Simulation summary

Compound; Space group; System; Theory; Remark; Result; experiment
AuScGe; P63mc; -; DFT-PBEsol; -; "density 9.567 g/cm³; mean distance to the nearest neighbour 2.659 Å; lattice constant a 4.311 Å; lattice constant c 6.786 Å; mean distance from the Sc site to its 12 nearest neighbours 3.025 Å"; a = 4.308 Å (Guinier powder X-ray diffraction)
Zr; Fm-3m; -; DFT-PBEsol; -; "density 6.801 g/cm³; mean distance to the nearest neighbour 3.158 Å; lattice constant a 4.466 Å; mean distance from the Zr site to its 12 nearest neighbours 3.158 Å"; Zr (P63/mmc): density 6490 kg/m³ (343 K)
ordered Sr0.5Ca0.5Ga4; Cmmm; -; DFT-PBEsol; -; "density 5.668 g/cm³; mean distance to the nearest neighbour 2.685 Å; lattice constant a 6.150 Å; lattice constant b 10.60 Å; lattice constant c 6.163 Å; mean distance from Sr to its 16 nearest neighbours 3.374 Å"; -
wurtzite GaP; P63mc; -; DFT-PBEsol; -; "density 4.163 g/cm³; mean distance to the nearest neighbour 2.351 Å; lattice constant a 3.832 Å; lattice constant c 6.317 Å; mean distance from the Ga site to its 4 nearest neighbours 2.354 Å"; "GaP (F-43m): density 4.1297 g/cm³ (single crystal, 300 K); GaP (P63mc): a = 3.839, c = 6.34 Å (nanostructure, powder X-ray diffraction)"
NbTi2HfN4; P-6m2; -; DFT-PBEsol; -; "density 8.661 g/cm³; mean distance to the nearest neighbour 2.150 Å; lattice constant a 2.985 Å; lattice constant c 10.51 Å; mean distance from the Ti site to its 6 nearest neighbours 2.144 Å"; -
RuZrNbC; P-6m2; -; DFT-r2SCAN; -; "density 8.444 g/cm³; mean distance to the nearest neighbour 2.364 Å; lattice constant a 3.145 Å; lattice constant c 13.65 Å; mean distance from the Zr site to its 3 nearest neighbours 2.302 Å"; -
Rb2PtTe2; Immm; -; DFT-PBEsol; -; "density 6.034 g/cm³; mean distance to the nearest neighbour 3.028 Å; lattice constant a 4.001 Å; lattice constant b 7.996 Å; lattice constant c 10.69 Å; mean distance from the Te site to its 2 nearest neighbours 2.640 Å"; -
altaite (PbTe); -; -; DFT-PBEsol; -; "density 8.311 g/cm³; mean distance to the nearest neighbour 3.222 Å; lattice constant a 6.444 Å; mean distance from the Pb site to its 6 nearest neighbours 3.222 Å"; density 8.16 g/cm³ (altaite, 293 K), a = 6.46 Å (single crystal, 300 K)
MoNbTiC2; R3m; -; DFT-PBEsol; -; "density 7.274 g/cm³; mean distance to the nearest neighbour 2.117 Å; lattice constant a 3.086 Å; lattice constant c 21.65 Å; mean distance from the Ti site to its 3 nearest neighbours 2.106 Å"; -
ReFe3Ti4; Im-3m; -; DFT-PBEsol; -; "density 8.670 g/cm³; mean distance to the nearest neighbour 2.569 Å; lattice constant a 5.933 Å; mean distance from Re to its 8 nearest neighbours 2.569 Å; mean distance from Fe to its 8 nearest neighbours 2.569 Å"; -
Hf2Nb2C3; I4/mmm; -; DFT-PBEsol; -; "density 10.50 g/cm³; mean distance to the nearest neighbour 2.204 Å; lattice constant a 4.534 Å; lattice constant c 8.905 Å; mean distance from the Hf site to its 5 nearest neighbours 2.249 Å"; -
GeSnC2; P-4m2; -; DFT-PBEsol; -; "density 6.468 g/cm³; mean distance to the nearest neighbour 2.046 Å; lattice constant a 3.384 Å; lattice constant c 4.827 Å; mean distance from the Sn site to its 4 nearest neighbours 2.151 Å"; -
fluorite-type NbH2; -; under uniaxial strain of -2.4% in the [001] direction; DFT-PBEsol; -; "density 6.891 g/cm³; mean distance to the nearest neighbour 1.952 Å; shortest distance from Nb to its first shell of neighbours 1.952 Å; longest distance from Nb to its first shell of neighbours 1.952 Å; mean transverse strain 0.815 %"; -
HfTi2C3; I4/mmm; -; DFT-PBEsol; -; "density 7.978 g/cm³; mean distance to the nearest neighbour 2.138 Å; lattice constant a 3.129 Å; lattice constant c 13.19 Å; mean distance from the Hf site to its 6 nearest neighbours 2.227 Å"; -
K2CuBr4; P4/mmm; -; DFT-PBEsol; -; "density 3.348 g/cm³; mean distance to the nearest neighbour 2.680 Å; lattice constant c 4.288 Å; mean distance from the Cu site to its 4 nearest neighbours 2.408 Å"; -
La4P3Se; Pm-3m; -; DFT-PBEsol; -; "density 5.641 g/cm³; mean distance to the nearest neighbour 2.991 Å; lattice constant a 5.983 Å; mean distance from Se to its 6 nearest neighbours 2.991 Å; mean distance from P to its 6 nearest neighbours 2.991 Å"; -
TaTiCN; P3m1; -; DFT-PBEsol; -; "density 10.38 g/cm³; mean distance to the nearest neighbour 2.153 Å; lattice constant a 3.004 Å; lattice constant c 5.219 Å; mean distance from the Ti site to its 6 nearest neighbours 2.158 Å"; -
LaB6; Pm-3m; -; DFT-PBEsol; -; "density 4.800 g/cm³; mean distance to the nearest neighbour 1.847 Å; lattice constant a 4.131 Å; mean distance from the La site to its 24 nearest neighbours 3.035 Å"; density 4.73 g/cm³, a = 4.15 Å (D2_1 (CaB6 type))
rock-salt LiCl; Fm-3m; (001) biaxial strain, ε = +2.4%; DFT-PBEsol; -; "density 2.103 g/cm³; mean distance to the nearest neighbour 2.493 Å; shortest distance from Li to its first shell of neighbours 2.493 Å; longest distance from Li to its first shell of neighbours 2.591 Å; strain normal to the (001) plane -1.466 %"; unstrained LiCl (rock-salt, Fm-3m): density 2.068 g/cm³ (298 K)
CdPd2Ca2; Immm; -; DFT-PBEsol; -; "density 6.102 g/cm³; mean distance to the nearest neighbour 2.811 Å; lattice constant a 4.466 Å; lattice constant b 5.804 Å; lattice constant c 8.513 Å; mean distance from the Cd site to its 4 nearest neighbours 2.725 Å"; a = 4.446, b = 5.902, c = 8.631 Å (Guinier powder X-ray diffraction, on the paper's own axes)
HfSc3N4; Pm-3m; -; DFT-PBEsol; -; "density 6.874 g/cm³; mean distance to the nearest neighbour 2.234 Å; lattice constant a 4.469 Å; mean distance from Hf to its 6 nearest neighbours 2.234 Å; mean distance from Sc to its 6 nearest neighbours 2.234 Å"; -
TaHfC2; P4/nmm; -; DFT-PBEsol; -; "density 13.81 g/cm³; mean distance to the nearest neighbour 2.217 Å; lattice constant a 3.196 Å; lattice constant c 9.028 Å; mean distance from the Ta site to its 6 nearest neighbours 2.243 Å"; Ta0.5Hf0.5C (alloy, rock salt, Fm-3m): density 13.6 g/cm³ (X-ray diffraction)
B2 ScMg; -; -; DFT-PBEsol; -; "density 2.543 g/cm³; mean distance to the nearest neighbour 3.086 Å; lattice constant a 3.563 Å; mean distance from the Sc site to its 8 nearest neighbours 3.086 Å"; a = 3.597 Å (CsCl type, 298 K)
InBP2; R3m; -; DFT-PBEsol; -; "density 4.361 g/cm³; mean distance to the nearest neighbour 2.118 Å; lattice constant a 3.628 Å; lattice constant c 18.80 Å; mean distance from the B site to its 4 nearest neighbours 2.115 Å"; -
zinc-blende AlP; -; (001) biaxial strain, ε = -0.5%; DFT-PBEsol; -; "density 2.356 g/cm³; mean distance to the nearest neighbour 2.367 Å; shortest distance from P to its first shell of neighbours 2.367 Å; longest distance from P to its first shell of neighbours 2.367 Å; strain normal to the (001) plane 0.516 %"; unstrained AlP (cubic, F-43m): density 2.4 g/cm³ (300 K)
zinc-blende GaAs; -; under uniaxial strain of -1.2% in the [110] direction; DFT-PBEsol; -; "density 5.324 g/cm³; mean distance to the nearest neighbour 2.443 Å; shortest distance from As to its first shell of neighbours 2.443 Å; longest distance from As to its first shell of neighbours 2.451 Å; mean transverse strain 0.256 %"; unstrained GaAs (zincblende, F-43m): density 5.3 g/cm³ (300 K)
CsCl-type InRh; -; -; DFT-PBEsol; -; "density 11.15 g/cm³; mean distance to the nearest neighbour 2.762 Å; lattice constant a 3.189 Å; mean distance from the Rh site to its 8 nearest neighbours 2.762 Å"; a = 3.2 Å (CsCl type (B2))
InNaO2; R-3m; -; DFT-PBEsol; -; "density 5.659 g/cm³; mean distance to the nearest neighbour 2.267 Å; lattice constant a 3.245 Å; lattice constant c 16.39 Å; mean distance from the O site to its 6 nearest neighbours 2.324 Å"; a = 3.235, c = 16.35 Å (CsCl2I type)
D03 Ta3W; Fm-3m; -; DFT-PBEsol; -; "density 17.67 g/cm³; mean distance to the nearest neighbour 2.809 Å; lattice constant a 6.488 Å; mean distance from W to its 8 nearest neighbours 2.809 Å; mean distance from Ta to its 8 nearest neighbours 2.809 Å"; -
rock-salt ScSe; Fm-3m; -; DFT-PBEsol; -; "density 5.240 g/cm³; mean distance to the nearest neighbour 2.698 Å; lattice constant a 5.396 Å; mean distance from the Sc site to its 6 nearest neighbours 2.698 Å"; a = 5.398 Å (NaCl type, 298 K)
Ag; Fm-3m; -0.75% biaxial strain in the (001) plane; DFT-PBEsol; doubtful: the k-mesh, or the interpolation on it, may be too coarse; "density 10.79 g/cm³; mean distance to the nearest neighbour 2.844 Å; shortest distance from Ag to its first shell of neighbours 2.844 Å; strain normal to the (001) plane 1.244 %"; unstrained Ag (Fm-3m): density 10.5 g/cm³ (bulk)
Mg2Cd; Fm-3m; -; DFT-PBEsol; -; "density 3.609 g/cm³; mean distance to the nearest neighbour 2.887 Å; lattice constant a 6.667 Å; mean distance from the Cd site to its 8 nearest neighbours 2.887 Å"; -